Calculated properties

face-centered cubic Au | revPBE | bulk modulus K 127 GPa [expt.: bulk modulus 173 GPa (fcc)]
SnSi4C5 in P3m1, under biaxial strain of -0.8% in the (0001) plane | PET-OMAD-S (machine-learned potential) (remark: without LO-TO splitting) | highest Γ-point phonon frequency 907 cm⁻¹
half-Heusler MnPtSn in F-43m, at 3 GPa | PW91 | D(E) averaged from about 0.2 eV below to about 0.2 eV above E_F 0.594 states/eV per atom | mean magnitude of the group velocity on the Fermi surface 5.104 10⁵ m/s | spin polarization P close to the Fermi level -17.00 % | highest spin magnetic moment among all atomic sites 3.549 μ_B [expt.: MnPtSn (cubic half-Heusler, F-43m) at ambient pressure: ordered moment 3.52 μB (for Mn, 2 K, powder neutron diffraction)]
Ni3Cu3Sn2 in Pmm2, +1% biaxial strain in the (001) plane | DFT (PBE) | atomic volume 13.8 A^3/atom
Mo4S4Se3Te in Pm | r2SCAN meta-GGA (remark: doubtful: it includes the strain energy of another functional's geometry) | formation energy -0.82 eV atom⁻¹
In5Y3N8 in Cmm2, under biaxial strain of -1.2% in the (001) plane | rVV10 (remark: doubtful) | hole effective mass m_h* harmonically averaged over directions 0.536 mₑ
ZrHfN2Br2, ultrathin sheet, uniaxial strain ε_yy = +6%, y in-plane and ⊥ shortest lattice vector | r2SCAN meta-GGA | hole effective mass m_h* harmonically averaged over directions 1.574 mₑ
ZrTaN2 in P-6m2 | DFT (PBE) | formation energy -1.36 eV atom⁻¹
trigonal Te in P3121, +2% uniaxial strain along [1-100] | r2SCAN+D4 | theoretical electronic band gap 0.49 eV [expt.: unstrained Te (P3121): band gap 0.33 eV]
wurtzite CuH, under biaxial strain of -2% in the (10-10) plane | DFT (PBE) | strain energy 3.186 meV atom⁻¹ | average in-plane stress (tensile positive) -3.282 GPa
Al2GaIn4P7 in R3m | MACE-MPA-0 (machine-learned potential) | formation energy -0.34 eV atom⁻¹
ZrO2 in Pca2_1, under biaxial strain of +3% in the (100) plane | DFT (PBEsol) | hole effective mass m_h* harmonically averaged over directions 1.786 mₑ | strain energy 25.90 meV atom⁻¹ | average in-plane stress (tensile positive) 12.23 GPa
Hf5CN4 in R-3m, -1.5% uniaxial strain along [1-100] | DFT (PBE) | theoretical electronic band gap 0.00 eV
BPS4 in I222, under biaxial strain of +2.4% in the (001) plane | PBEsol+D3 | lowest zone-center optical phonon frequency (negative if imaginary) 92.26 cm⁻¹
SnCdLi2Ge2 in R3m | MACE-MPA-0 (machine-learned potential) | atomic volume 21.6 A^3/atom
antifluorite K2Se, under biaxial strain of +1.5% in the (001) plane | DFT-LDA (remark: doubtful) | hole effective mass m_h* harmonically averaged over directions 2.697 mₑ
ZrHfF8 in C222 | PBE+D3(BJ) | theoretical minimum direct energy gap 5.788 eV
Ru2LaCaO6 in Fm-3m | DFT (PBE) | cell parameter a 7.899 angstrom | D_calc 6.429 g/cc | mean nearest-neighbor separation 2.138 angstrom
ScPS4 in I-4 | AM05 | average electron effective mass 1.49 mₑ
Ta2NbHf2C5 in Imm2 | DFT (PBE) | cell parameter a 3.211 angstrom | b-axis length 4.543 angstrom | lattice constant c 16.05 angstrom | D_calc 12.36 g/cc | mean nearest-neighbor separation 2.251 angstrom | shortest C–neighbor distance in the first coordination shell 2.234 angstrom
Ge2SSe in P2_1/m, uniaxial [100] strain of -2.4%, laterally clamped | DFT (PBEsol) | average electron effective mass 0.21 mₑ
Sc3LaN in Pm-3m | DFT-LDA | D(E) averaged from about 0.2 eV below to about 0.2 eV above E_F 1.229 states/eV per atom
TaGeSi in P3212, +2% biaxial strain in the (11-20) plane, other dimensions held | MACE-MPA-0 (machine-learned potential) | strain energy 18.51 meV atom⁻¹ | average in-plane stress (tensile positive) 9.139 GPa
alpha-Si3N4 in P31c, -0.8% biaxial strain in the (10-10) plane | HSE06@PBE | theoretical electronic band gap 6.02 eV [expt.: unstrained Si3N4 (P31c): optical gap 5.6 eV (powder, diffuse reflectance edge)]